Simulation summary

ordered Mg<sub>0.75</sub>Cd<sub>0.25</sub>F<sub>2</sub> in Cmmm, +4.5% uniaxial strain along [100] by PBEsol -> longest Mg bond length in the first coordination shell 2.061 angstrom, average strain perpendicular to the loading direction -0.810 %
MgZn<sub>7</sub>S<sub>6</sub>Se<sub>2</sub> in P3m1, +1.5% biaxial strain in the (0001) plane by PET-OMat-S (machine-learned potential) -> E(ε) − E(0) 3.789 meV/atom, mean in-plane stress σ<sub>∥</sub> (positive = tensile) 1.852 GPa
Ba3CdSn4O12 in Pmm2 by MACE-MPA-0 (machine-learned potential) -> ΔE<sub>f</sub> -2.08 eV/atom
Ag<sub>2</sub>ZnO<sub>2</sub> in P2<sub>1</sub>/c, +1% biaxial strain in the (100) plane by PBE -> lattice parameter along the a axis 8.252 angstrom, b-axis length 5.825 angstrom, cell length c 6.295 angstrom, crystal density 6.873 g cm⁻³, average distance from each atom to its closest neighbor 2.066 angstrom, min. O–1NN distance 1.963 angstrom
BaSrTiHfO<sub>6</sub> in I-4, -1% biaxial strain in the (110) plane by HSE06 -> calculated electronic band gap 4.14 eV
Zn<sub>3</sub>STe<sub>2</sub> in C222, -2.4% biaxial strain in the (001) plane by HSE06@PBE -> calculated electronic band gap 2.00 eV
MnBi<sub>2</sub>P<sub>2</sub>I<sub>2</sub> in R-3m by LDA -> magnetization M 0.66 μB per atom
Na<sub>3</sub>VO<sub>4</sub> in I-42m, on the lattice of Ag3VO4 by r2SCAN+SOC -> calculated electronic band gap 4.32 eV
VN in P-6m2, on the lattice of TaN by vdW-DF-cx -> Fermi-surface average of v<sub>F</sub> 2.106 10⁵ m/s
Sn<sub>2</sub>GeS<sub>3</sub> in P-3m1 by PBE -> polycrystalline shear modulus in the Voigt-Reuss-Hill approximation 36.39 GPa, Young's modulus E in the Hill approximation 89.79 GPa, elastic stiffness constant C<sub>11</sub> 101.1 GPa, elastic stiffness constant C<sub>12</sub> 26.23 GPa, elastic stiffness constant C<sub>13</sub> 40.30 GPa, elastic stiffness constant C<sub>33</sub> 90.22 GPa
ZrPtGe in P4<sub>2</sub>/mmc by PBEsol -> cell volume per atom 19.8 Å3/atom [observed: ZrPtGe (Pnma): volume 16.91 Å³/atom (295 K, diffraction)]
TaNbAsP in Imm2 by PBE -> Fermi-surface average of v<sub>F</sub> 3.362 10⁵ m/s
PdMg<sub>2</sub>Zn in P4/mmm by r²SCAN (remark: doubtful: it includes the strain energy of another functional's geometry) -> ΔE<sub>f</sub> -0.43 eV/atom
rock-salt LaTe in Fm-3m by PBE -> cell volume per atom 34.2 Å3/atom [observed: volume 33.11 Å³/atom (diffraction)]
W3MoO12 in P4, +1% biaxial strain in the (001) plane by PBE -> calculated electronic band gap 0.39 eV
Ga<sub>2</sub>BAs<sub>3</sub> in P3m1, -1% biaxial strain in the (0001) plane by r²SCAN (remark: without LO-TO splitting) -> highest optical phonon frequency at Γ 645 cm^-1